CaO, -3.6% biaxial strain in the (110) plane / HSE12 / average volume per atom 13.1 Å³ per atom; vs experiment: unstrained CaO (Fm-3m): volume = 13.94 Å³/atom (298 K, diffraction)